DFT results

1. InPbAgS3 (Cm): HSE06 calculated min. direct gap 2.638 eV
2. LiVF6 (C2/m): Hartree-Fock calculated min. direct gap 14.88 eV
3. BiFeTe (P21/c): HSE06 (remark: doubtful: the cells may differ in a second way, such as a distortion that only some of them made, so their differences needn't come from the stated change) calculated min. direct gap 1.007 eV
4. TaNO (I41md), -1.5% biaxial strain in the (001) plane: MS0 calculated min. direct gap 2.297 eV; vs experimental value: unstrained TaNO (C2/m): smallest direct gap 2.59 eV (powder, optical)